Simulation summary

compound	space group	case	lab value	method	remark	result
LaY3Al8 intermetallic	P-4m2	neutral antisite La on the Y sublattice (La_{Y}) (next to 12 Al, 2 La and 2 Y), 24 atoms per supercell, pure elements as reference	-	MS2	doubtful: it includes the strain energy of another functional's geometry	E_f 0.0 eV
Al2 As3 Ga2 In1 Sb2	Cm	-	-	SevenNet-l3i5 (machine-learned potential)	-	K0 52 GPa
Fe4TeS7	R3	-	-	PET-OMat-S (machine-learned potential)	-	K0 150 GPa
Ir2RuFe6Ni3	Cmmm	-	-	r²SCAN	-	magnetic moment 1.9 μB per atom
ThCr2B6	Immm	F substituting for B (site 2 of 2), 5.56% F	-	r²SCAN+rVV10	-	density of states N(E) averaged over approximately EF ± 0.4 eV 0.427 states/eV per atom
Br3 Cl1 Hf2 N4 Ti2	Pm	-	-	PBE+D3(BJ)	doubtful	effective mass of electrons 0.48 m_0
hafnium tungsten nitride HfWN2	P-6	-	-	r²SCAN	-	V/N 12 Å³/atom
ZrBr3	P63/mcm	Nb substituting for Zr, 1 in 6	-	SCAN	doubtful: the average over energy may be far from the value at the Fermi level itself, and can even change the other way	density of states N(E) averaged over approximately EF ± 0.4 eV 0.339 states/eV per atom
3R-tungsten diselenide	-	-	-	PET-OMat-S+D3(BJ) (machine-learned potential)	-	frequency of the highest optical mode at Γ in the computed cell 300.2 cm-1
Br6 K1 P3 Rb2 Ti3	P-62m	-	-	GGA-PBEsol	-	ρ 3.594 g/cm3; average nearest-neighbor distance ⟨dNN⟩ 2.627 Å; cell parameter a 7.235 Å; lattice parameter c 9.439 Å; average distance between Rb and its 6 nearest neighbours 3.268 Å; average distance between K and its 6 nearest neighbours 3.161 Å
SbAs	R3m	-	SbAs (R-3m): volume 25.35 Å³/atom (diffraction)	LDA	-	V/N 25 Å³/atom
tungsten germanide WGe	P2_13	(001) slab, film thickness 10.0 Å	-	r²SCAN	-	surface energy σ 1.8 J m⁻²
H2 Li1 O2 P1	C2/m	isolated sheet, 1L	-	PBE+D3(BJ)	-	ionization potential (IP) 6.3 eV
iron cobalt telluride FeCoTe2	P-4m2	isolated sheet, 3 ML	-	LDA	doubtful	energy of cleavage 0.5 J m⁻²
S1 Se3 W2	-	isolated sheet	-	HSEsol	doubtful	ionization potential (IP) 5.5 eV
α-lithium gallium oxide	-	(11-20) slab, film thickness 7.3 Å	-	GGA-PBE	-	electron affinity (EA) 3.3 eV
scandium indium nitride Sc3In2N5	C2/m	(100) slab, film thickness 18.4 Å	-	GGA-PBE	-	electron work function 5.0 eV
CaGaN	P4/nmm	O substituting for N, 1 in 8	-	GGA-PBE	doubtful: it includes the strain energy of another functional's geometry	substitutional energy -3.6 eV
tin silicide SnSi3	R-3m	-	-	r²SCAN	-	cell parameter a 4.047 Å; lattice parameter c 39.83 Å
Sn3Ge5	Cm	-	-	r²SCAN	-	cell parameter a 15.87 Å; b-axis lattice constant 4.234 Å; lattice parameter c 7.355 Å; ρ 5.449 g/cm3; average nearest-neighbor distance ⟨dNN⟩ 2.562 Å; conventional-cell β 117.5 degrees
Ni2Cu intermetallic	I4/mmm	-	-	GGA-PBE	-	theoretical band gap 0.0 eV
double perovskite Ba2FeMoO6	Fm-3m	V substituting for Mo, 1 in 4	-	GGA-PBE	-	substitutional energy -0.7 eV
Ge4 Si3 Sn1	Pmm2	neutral antisite Sn on the Ge sublattice (Sn_{Ge}) (next to 2 Si and 2 Sn), calculated in a cell of 32 atoms	-	HSE06@PBE	-	theoretical widest gap in the density of states around EF 0.629 eV; theoretical gap between the highest occupied and lowest unoccupied levels 0.629 eV
c-boron phosphide	-	-	volume 11.68 Å³/atom (diffraction)	SevenNet-0+D3(BJ) (machine-learned potential)	-	V/N 11 Å³/atom
Al2 N1 P1	-	isolated sheet	-	HSE	-	theoretical band gap 1.8 eV
Ca3 O1 Si1	Imma	neutral Si monovacancy (V_{Si}), calculated in a cell of 30 atoms	undoped Ca3 O1 Si1 (Imma): band gap 0.87 eV (powder, diffuse reflectance)	GGA-PBE	-	theoretical widest gap in the density of states around EF 0.557 eV; theoretical gap between the highest occupied and lowest unoccupied levels 0.000 eV
CuAu-type LiBi	-	(110) slab, film thickness 18.8 Å	-	r²SCAN	-	density of states N(E) averaged over approximately EF ± 0.2 eV 0.385 states/eV per atom
Al2 As1 In1 P2	Imm2	(100) slab, film thickness 6.0 Å	-	GGA-PBE	doubtful: it includes the strain energy of another functional's geometry	surface energy σ 0.8 J m⁻²
cesium vanadium bromide CsVBr3	P6_3/mmc	(11-20) slab, film thickness 7.5 Å	-	GGA-PBEsol	not the ground state	surface energy σ 0.1 J m⁻²
copper(II) oxide (CuO)	-	(101)-cut slab, ≈10 Å thick, O → S substitution at the outermost O sites	-	GGA-PBE	-	density of states N(E) averaged over approximately EF ± 0.2 eV 0.492 states/eV per atom
AuCd-type MoIr	-	(001) slab, film thickness 19.2 Å	-	vdW-DF-cx	doubtful: it includes the strain energy of another functional's geometry	surface energy σ 3.2 J m⁻²
Cs2GeCS	P-6m2	(11-20) surface, 3.6 Å film	-	PBE+D3(BJ)	doubtful: it includes the strain energy of another functional's geometry	surface energy σ 0.1 J m⁻²